rVV10 predicts that GeS2 [#137] has a volume of 22.7 Å³ per atom. Experiment gives GeS2 (I-42d) a volume of 22.88 Å³/atom (diffraction).

SevenNet-l3i5+D3(BJ) (machine-learned potential) predicts that MgTiO3 [#99] has a volume of 12.5 Å³ per atom. In experiments on MgTiO3 (R-3), the volume is 10.25 Å³/atom (diffraction).

PBE+U predicts that KAgCrO3 [#63] has a volume of 15.4 Å³ per atom.

r2SCAN-L gives ScPt2Cd [#123] (remark: doubtful: it relaxed to a cell whose proportions differ from the given one's by over 8%) a volume of 17.7 Å³ per atom.

BEEF-vdW predicts that AlGa2 [#139] has a volume of 18.2 Å³ per atom.

HSE06 gives HfPd [P4/nmm] (-1.5% biaxial strain in the (110) plane) a volume of 18.0 Å³ per atom.

PET-OMat-S (machine-learned potential) gives D019 WCo3 a volume of 11.5 Å³ per atom. As measured, it has a volume of 11.69 Å³/atom (diffraction).

r2SCAN predicts that CoPt2Ni9 [#123] has a volume of 11.5 Å³ per atom.

MACE-MPA-0 (machine-learned potential) gives MnCoZrSi2 [#119] a volume of 14.1 Å³ per atom.

BEEF-vdW predicts that InBPAs [#160] has a volume of 19.3 Å³ per atom.

r2SCAN+SOC gives WMo5N3 [#156] a volume of 12.0 Å³ per atom.

rev-vdW-DF2 gives Zr2TiVS8 [#164] a volume of 20.1 Å³ per atom.